First-principles data

hexagonal germania (-0.75% strain applied along the [11̄00] axis) was studied in DFT (PBEsol), where its volume equals 13.6 Å^3/atom. Measurements on unstrained GeO2 (P3121) find a volume of 13.54 Å³/atom (298 K, diffraction).

Within PET-OMat-S (machine-learned potential), ZnMn₂O₄ (zinc manganite) (space group Imma) ((001) in-plane biaxial strain of +1%) is found to have a volume of 11.4 Å^3/atom. In experiments on unstrained ZnMn2O4 (I41/amd), the volume is 10.80 Å³/atom (diffraction).

Within DFT (PBE), Sc₄AlN₅ (space group R3̄m) ((0001) in-plane biaxial strain of -2.4%) is found to have a volume of 10.5 Å^3/atom.

Within DFT (PBE), GaAl₃N₄ (space group R3̄m) ((112̄0) in-plane biaxial strain of +1.5%) is found to have a volume of 9.0 Å^3/atom.